Computed values

Y2RbCsSe4 in #187 by hybrid DFT (HSE06) → computed direct gap Eg,dir 3.622 eV, mh* (harmonic average over directions) 0.605 m_0
Ga2InP3 in #156, +1.6% (0001) biaxial strain, out-of-plane dimension fixed by DD-PBE0 → computed band-gap energy 1.30 eV
Ti6AgTe2 in P-62m by DFT (r2SCAN) → ab-plane electron-phonon resistivity at 300 K 385.7 μΩ·cm, ρc (phonon-limited, 300 K) 25.47 μΩ·cm, electron-phonon coupling constant λ 0.288, 300 K electron mean free path 4.019 nm
CuAu2Ta in #123 by DFT (r2SCAN) → lowest zone-center optical phonon frequency (negative if imaginary) 81.68 cm-1
SnW3S6Se2 in #156 by SOGGA → density of states N(E) averaged over approximately EF ± 0.4 eV 0.079 states/eV per atom
Zn3PtMg2 in #166 by DFT (PBEsol) (remark: without LO-TO splitting) → highest optical phonon frequency at Γ 299 cm-1
Au3Pd in #25 by SCAN → ΔEf -0.06 eV/atom [experiment: Au3Pd (alloy, Fm-3m): formation enthalpy = -32 kJ/mol (298 K, direct reaction calorimetry)]
NbAlO4 in #109 by DFT (PBEsol) → static dielectric constant κ 104.2 [experiment: NbAlO4 (C2/m): static permittivity = 12 (ceramic, at microwave frequency)]
Al4P3As in #160 by DFT (PBEsol) → elastic constant C13 44.51 GPa, elastic constant C33 159.9 GPa, elastic constant C44 38.81 GPa, Poisson's ratio (Voigt–Reuss–Hill average) 0.274, HV (empirical estimate) 6.664 GPa, polycrystalline longitudinal sound velocity 7.223 km s⁻¹
Nb2S5 in #15 by vdW-DF2 → computed direct gap Eg,dir 0.469 eV
InAlPSb in Pmm2, on the lattice of InGaPSb by WC → computed band-gap energy 0.23 eV
CdGaAsS in R3m, +1% biaxial strain in the (0001) plane by DFT (PBEsol) → strain energy 1.276 meV per atom, average in-plane normal stress (+ tensile, − compressive) 1.235 GPa
W3Mo in #123 by DFT (r2SCAN) → density 16.97 g/cm^3, average nearest-neighbour interatomic distance 2.739 angstrom, lattice constant a 3.162 angstrom, c lattice constant 6.336 angstrom, mean bond length between the Mo site and its 8 nearest neighbours 2.737 angstrom
Al4CuPtTi2 in #38 by DFT (r2SCAN) → electron-phonon resistivity at 300 K 72.9 μΩ·cm
Al2CuRu in #160 by DFT (PBEsol) → ρλ perpendicular to the c-axis 10.60 10⁻¹⁶ Ω m², c-axis resistivity–mean free path product 8.197 10⁻¹⁶ Ω m², Poisson's ratio (Voigt–Reuss–Hill average) 0.310, polycrystalline longitudinal sound velocity 5.972 km s⁻¹, S-wave velocity of the polycrystalline material 3.132 km s⁻¹, Debye temperature from elastic wave velocities 436.1 K
Ga5Al2P3Sb4 in R3m, at 3 GPa by DFT (r2SCAN) → relative volume variation -4.172 %